| formula | symmetry | system | method | volume [Å³ per atom] | lab value |
|---|---|---|---|---|---|
| HfZnBi | I4/mmm | - | DFT (r2SCAN) | 22 | - |
| GaBAsSb | I212121 | - | B3PW91 | 20 | - |
| ZrRu2Ge | P4/mmm | - | DFT (r2SCAN) | 15 | - |
| CsTl2BiF6 | R3 | - | PET-MAD-S 1.6 (machine-learned potential) | 22 | - |
| BaCdCu2Hg | F222 | - | BEEF-vdW | 25 | - |
| NbNi3 | Pm-3n | - | DFT (r2SCAN) | 12 | NbNi3 (Pmmn): volume 12.44 Å³/atom (diffraction) |
| MgZnO2 | C2/m | -3% uniaxial strain parallel to [010] | rigid-ion Morse (force field) | 9 | - |
| In3PSb2 | P3m1 | - | PET-MAD-S 1.6 (machine-learned potential) | 32 | - |
| ZrW2SSe5 | Cm | - | GFN1-xTB (tight binding) | 20 | - |
| V2Sn | I4/mmm | under 3 GPa pressure | hybrid DFT (HSE06) | 15 | - |
| SnGeCO6 | P312 | - | DFT (r2SCAN) | 9 | - |
| Cs2KRbS2 | P-4m2 | - | PET-MAD-S 1.6+D3(BJ) (machine-learned potential) | 40 | - |
| Zn2Si | Fm-3m | -2% biaxial strain in the (001) plane | PET-MAD-S 1.6 (machine-learned potential) | 17 | - |
| ZrAuAl | P63/mmc | -3% uniaxial strain along [11-20] | BEEF-vdW | 19 | - |
| AgZnAlSe3 | Cm | - | hybrid DFT (HSE06) | 24 | - |
| TiSnTe4 | P3m1 | (0001) biaxial strain, ε = +0.75% | DFT (LDA) | 28 | - |
| CsNaIn2Br4 | P2/m | - | DFT-PBEsol | 36 | - |
| BaPtO3 | C2/m | - | DFT (r2SCAN) | 15 | - |
| HfZrMoCu | P4mm | - | SCAN | 17 | - |
| InTaSe4 | P2/c | - | r2SCAN+D3(BJ)-ATM | 25 | - |
| Ba2Lu2O5 | P4/mmm | +3% biaxial strain in the (001) plane | DFT-PBEsol | 17 | - |
| In3SbSe2 | Fmmm | - | DFT (r2SCAN) | 26 | - |
| Y3N2 | P-3m1 | - | DFT (LDA) | 17 | - |
| berndtite (SnS2) | P-3m1 | - | CHGNet 0.3.0+D3(BJ) (machine-learned potential) | 23 | - |
| LiLaO2 | R-3m | - | DFT-PBEsol | 18 | - |
| Sc5InYN7 | R3m | - | DFT (r2SCAN) | 12 | - |
| Mg2ZrCu | I4/mmm | - | DFT (r2SCAN) | 19 | - |
| CSi7 | Pm | - | DFT-PBEsol | 17 | - |
| InAu2Sb | R-3m | - | DFT-PBEsol | 22 | - |
| ZnYGaSn | Pmmm | - | MACE-MPA-0 (machine-learned potential) | 21 | - |
| Mg2Ag2Ga2Se3S3 | P1 | - | optB86b-vdW | 24 | - |
| Sn2Nb2O7 | C2/m | - | DFT (r2SCAN) | 14 | - |